How well do first-principles methods describe RhGa3 (P42/mnm)?

Lattice constant c: calculated: vdW-DF3-opt2 6.638 Å; PBE 6.675 Å; vdW-DF2 7.11 Å; r2SCAN-L 6.733 Å; r²SCAN 6.583 Å; PBE0 6.558 Å; PBE+D3 6.536 Å; r2SCAN+rVV10 6.532 Å; HSE06 6.577 Å; PBEsol 6.542 Å; rVV10 6.774 Å; r2SCANh 6.536 Å; vdW-DF-cx 6.579 Å; LDA 6.49 Å | expt.: 6.527 Å (powder XRD)
Lattice constant a: calculated: PBE 6.548 Å; optB88-vdW 6.554 Å; vdW-DF2 6.791 Å; r²SCAN 6.482 Å; PBEsol 6.462 Å; SCAN 6.444 Å; OFR2 6.452 Å; BLYP 6.667 Å; r2SCAN+rVV10 6.468 Å; HSE06 6.483 Å; revPBE+D3 6.488 Å; LDA 6.402 Å; vdW-DF-cx 6.484 Å; PBE0 6.481 Å | expt.: 6.481 Å (powder XRD)
Formation energy: calculated: PET-MAD-S 1.6 (machine-learned potential) -0.432 eV/atom; optB86b-vdW -0.396 eV/atom; HSE06 -0.579 eV/atom; MACE-MPA-0 (a learned potential that was trained on PBE), at its own relaxed structure and not DFT's -0.431 eV/atom; PBE0 -0.604 eV/atom; BLYP -0.363 eV/atom; PBE -0.419 eV/atom; HSE06+D3 -0.566 eV/atom; LDA -0.431 eV/atom; PET-OMat (a learned potential that was trained on PBE), at its own relaxed structure and not DFT's -0.407 eV/atom; RPA, on the r2SCAN structure -0.44 eV/atom; PBEsol -0.435 eV/atom; vdW-DF-cx -0.405 eV/atom; OFR2 -0.402 eV/atom | expt.: -179 kJ/mol, or -0.465 eV per atom (formation enthalpy, by direct synthesis calorimetry); -179.6 kJ/mol, or -0.4654 eV/atom (formation enthalpy, powder, high-temperature direct synthesis calorimetry)